Ni6InSnBiSb (Pmm2) / SevenNet-l3i5 (machine-learned potential) / volume 16.2 Å³/atom
Ca$_2$N (R$\bar{3}$m, no. 166) / MACE-MPA-0 (machine-learned potential) / volume 23.5 Å³/atom [measured: volume 24.02 Å³/atom (298 K, diffraction)]
hexagonal CdTe / r2SCAN+D4 / volume 34.8 Å³/atom [measured: CdTe (F-43m): volume 34.01 Å³/atom (diffraction)]
Co$_2$B (I4/mcm, no. 140) / SevenNet-0 (machine-learned potential) / volume 8.7 Å³/atom [measured: volume 8.85 Å³/atom (diffraction)]
TiHfSi$_4$ (Amm2, no. 38) / PET-OMat-S (machine-learned potential) / volume 15.4 Å³/atom
GaAlSc$_2$O$_6$ (R3, no. 146) / SevenNet-l3i5 (machine-learned potential) / volume 10.7 Å³/atom
spinel Ge$_3$N$_4$ / PET-OMat-S+D3(BJ) (machine-learned potential) / volume 10.0 Å³/atom
Sn$_3$Si (P$\bar{4}$m2, no. 115) / PET-OMAD-S (machine-learned potential) / volume 30.6 Å³/atom
InAl$_2$Ga$_3$Sb$_6$ (Cm, no. 8) / MACE-MPA-0 (machine-learned potential) / volume 24.9 Å³/atom
Ga$_3$In$_2$P$_5$ (Cm, no. 8) / PET-MAD-S 1.6 (machine-learned potential) / volume 22.3 Å³/atom
ZrLa$_2$BaO$_6$ (P2$_1$/c, no. 14) / MACE-MPA-0 (machine-learned potential) / volume 17.5 Å³/atom
Al$_3$RuCo$_2$ (P$\bar{3}$m1, no. 164) / AM05 / volume 11.9 Å³/atom
MoW$_2$S$_3$Se$_3$ (Cm, no. 8) / MACE-MPA-0+D3(BJ) (machine-learned potential) / volume 19.0 Å³/atom
ZnMgO$_2$ (R$\bar{3}$m, no. 166) / PBE / volume 9.9 Å³/atom
Fe$_3$C (R$\bar{3}$c, no. 167) / PBEsol / volume 9.6 Å³/atom [measured: Fe3C (Pnma): volume 9.66 Å³/atom (4 K, diffraction)]
SnO$_2$ (P3$_1$21, no. 152) / PBEsol / volume 16.4 Å³/atom [measured: SnO2 (P42/mnm): volume 11.91 Å³/atom (diffraction)]